{"compound": "HfSiO4", "space_group": "I41/amd", "system": "-0.5% uniaxial strain along [001]", "method": "HSE06", "electron band mass [m_0]": 2.99}
{"compound": "Y2NiAl4Ge2", "space_group": "I4/mmm", "method": "SevenNet-0 (machine-learned potential)", "shear modulus (VRH average) [GPa]": 19.40, "E_Hill [GPa]": 53.82, "elastic stiffness c11 [GPa]": 116.6, "elastic stiffness c12 [GPa]": 71.80, "elastic stiffness c13 [GPa]": 57.61, "elastic stiffness c33 [GPa]": 112.6}
{"compound": "La4SeS3O4", "space_group": "Cm", "method": "LAK", "electron band mass [m_0]": 0.61}
{"compound": "Au6Sn5", "space_group": "C2/c", "system": "on the lattice of Cu6Sn5", "method": "SG4", "density of states N(E) averaged over approximately EF ± 0.4 eV [states/eV per atom]": 0.305}
{"compound": "MnTiF6", "space_group": "Fm-3m", "system": "-0.5% biaxial strain in the (111) plane", "method": "PBEsol", "remark": "doubtful: the differences between the cells may be largely numerical noise or rounding", "local orbital moment on the most magnetic species [μ_B]": -0.001}
{"compound": "Sr2LuAsO6", "space_group": "C2/m", "method": "MACE-MPA-0 (machine-learned potential)", "K0 [GPa]": 146}
{"compound": "La4InSnGe4", "space_group": "P4/m", "method": "PET-OMat-S (machine-learned potential)", "lowest zone-center optical phonon frequency (negative if imaginary) [cm^-1]": 50.29}
{"compound": "MgCu2SiSSe3", "space_group": "Cm", "method": "WC", "calculated bandgap energy [eV]": 0.9}
{"compound": "Mo2Co", "space_group": "I4/mcm", "system": "-2.25% uniaxial strain along [110], other dimensions held", "method": "HSEsol", "density of states N(E) averaged over approximately EF ± 0.2 eV [states/eV per atom]": 0.745}
{"compound": "Cu2Te3", "space_group": "R-3m", "method": "r2SCAN", "density of states N(E) averaged over approximately EF ± 0.2 eV [states/eV per atom]": 0.553}
{"compound": "C18H14O2S2", "space_group": "P-1", "method": "r²SCAN+D3(BJ)", "longest S bond length in the first coordination shell [Å]": 1.734}
{"compound": "MoNi5", "space_group": "P-62m", "system": "at 20 GPa", "method": "EAM (force field)", "atomic volume [Å^3/atom]": 10}
{"compound": "CO2", "space_group": "P42/mnm", "method": "PBEsol+D3(BJ)-ATM", "lowest zone-center optical phonon frequency (negative if imaginary) [cm^-1]": 84.07}
{"compound": "Se", "space_group": "Cmme", "method": "optB88-vdW", "calculated bandgap energy [eV]": 0.3, "measured": "Se (P3121): band gap = 1.79 eV"}
{"compound": "Ba2Ti2O5", "space_group": "Pmmm", "method": "r2SCAN", "formation energy from the elements [eV atom⁻¹]": -3.2}
{"compound": "Ge5Si8C", "space_group": "R3m", "method": "PBEsol", "density of states N(E) averaged over approximately EF ± 0.4 eV [states/eV per atom]": 0.086}
{"compound": "RhCo2Ni8", "space_group": "C2/m", "system": "-1.6% biaxial strain in the (010) plane", "method": "PET-OMat-S (machine-learned potential)", "atomic volume [Å^3/atom]": 11}
{"compound": "Mn3Sn2", "space_group": "Pnma", "system": "+5.4% shear strain between [100] and [010]", "method": "PBEsol", "mean nearest-neighbour (NN) spacing [Å]": 2.553, "shortest Sn–neighbor distance in the first coordination shell [Å]": 2.578, "longest Sn bond length in the first coordination shell [Å]": 3.164}
{"compound": "Cr3Fe2Co2", "space_group": "Cm", "method": "PBEsol", "atomic volume [Å^3/atom]": 11}
{"compound": "La6CoSn2", "space_group": "P-62m", "system": "+0.75% biaxial strain in the (0001) plane", "method": "HSE06", "atomic volume [Å^3/atom]": 31}
{"compound": "TaRuCoPt", "space_group": "Pmmm", "method": "SevenNet-0 (machine-learned potential)", "atomic volume [Å^3/atom]": 14}
{"compound": "Ti2SiMoC4", "space_group": "P3m1", "system": "-1% biaxial strain in the (0001) plane", "method": "MACE-MPA-0 (machine-learned potential)", "atomic volume [Å^3/atom]": 12}
{"compound": "C13H10N4O5", "space_group": "C2", "system": "+3% biaxial strain in the (010) plane", "method": "rVV10", "atomic volume [Å^3/atom]": 10, "measured": "unstrained C13H10N4O5 (C2): volume = 9.89 Å³/atom (120 K, diffraction)"}
{"compound": "Ca3AlO4F", "space_group": "I4/mcm", "method": "HSE06+BSE", "binding energy of the first direct exciton [eV]": 0.942, "n_BSE(589 nm)": 1.885}
{"compound": "Cs2SiS3", "space_group": "C2/m", "system": "+3% uniaxial strain along [100]", "method": "PBEsol", "directionally averaged hole effective mass (harmonic mean) [m_0]": 1.912, "strain energy [meV atom⁻¹]": 1.935, "uniaxial stress (+ tensile, − compressive) [GPa]": 0.667}
{"compound": "SnCd3SeTe3", "space_group": "R3m", "method": "LAK", "calculated Eg^dir [eV]": 1.581}
{"compound": "InAl4As4Sb", "space_group": "R3m", "method": "PBEsol", "directionally averaged hole effective mass (harmonic mean) [m_0]": 0.218}
{"compound": "YHf4Mn5", "space_group": "P4/mmm", "method": "r2SCAN", "formation energy from the elements [eV atom⁻¹]": 0.0}
{"compound": "TbNiBi", "space_group": "F-43m", "method": "PBEsol", "spin polarisation of the electronic states near the Fermi level [%]": -98.47}
{"compound": "Se2S", "space_group": "P1", "system": "-2.4% biaxial strain in the (001) plane", "method": "r²SCAN+rVV10", "calculated Eg^dir [eV]": 1.405}
{"compound": "MgNb3Ir2NiIn2", "space_group": "Amm2", "system": "on the lattice of MgZr3Ir2NiIn2", "method": "SevenNet-0 (machine-learned potential)", "remark": "doubtful: it relaxed to a cell whose proportions differ from the given one's by over 8%", "K0 [GPa]": 89}
{"compound": "Zr4RhMn", "space_group": "I422", "method": "r2SCAN", "mass per unit volume [g/cm^3]": 7.381, "mean nearest-neighbour (NN) spacing [Å]": 2.756, "lattice constant a [Å]": 6.347, "cell parameter along the c axis [Å]": 5.838, "mean Mn-site bond distance (CN = 10) [Å]": 2.788}